DFT results

A two-dimensional crystal of SSe5Sn3 (Cm, No. 8) (2 monolayers) was studied in DFT-LDA (remark: doubtful), where its ionization energy equals 6.17 eV.
Within r2SCAN meta-GGA, the (11-20) surface of InGaMgO4 (R3m) (6.7 Å film) is found to have an ionization energy of 6.35 eV.
Within GGA-PBEsol, a (001)-oriented surface of TiO2 (titanium dioxide) (Pnma, No. 62) (4.5 Å thick film) is found to have an ionization energy of 6.43 eV. Experimentally, TiO2 (P42/mnm) has an ionisation energy of 7.36 eV (single crystal, (001) face, photoelectron spectroscopy).
The (001) surface of ramsdellite MnO2 (Pnma) (4.6 Å film) was studied in GGA-PBEsol (remark: not the ground state), where its ionization energy equals 6.47 eV.
AsIn3P2(010) surface (Imm2, No. 44) (12.8 Å thick film) was studied in HSE06 hybrid DFT, where its ionization energy equals 5.43 eV.
Within PBE+D3, the (111) surface of antifluorite Li2Se (Fm-3m) (3.4 Å film) is found to have an ionization energy of 4.59 eV.
A two-dimensional crystal of GaS (gallium(II) sulfide) (R3m, No. 160) (1-layer-thick film) was studied in r2SCAN meta-GGA, where its ionization energy equals 6.59 eV. In the lab, GaS (P63/mmc) shows an ionisation energy of 6.5 eV (ultraviolet photoemission in ultrahigh vacuum).
A two-dimensional crystal of AsCr2PS8 was studied in LAK, where its ionization energy equals 6.38 eV.
Within r2SCAN meta-GGA, CuPt-type GaInP2(11-20) surface (4.0 Å thick film) is found to have an ionization energy of 5.75 eV.
Within PBE+rVV10L, a sheet of MoSSe (Pm) (1 layer) (remark: doubtful) is found to have an ionization energy of 6.01 eV.
A two-dimensional crystal of 4H-tin disulfide (3 monolayers) was studied in HSE06@PBE, where its ionization energy equals 7.20 eV. Experiment gives SnS2 (P-3m1) an ionisation energy of 6.54 eV.
Within HSE06 hybrid DFT, a sheet of BiSbSeTe2 (R3m) (2 layers) (remark: doubtful) is found to have an ionization energy of 5.22 eV.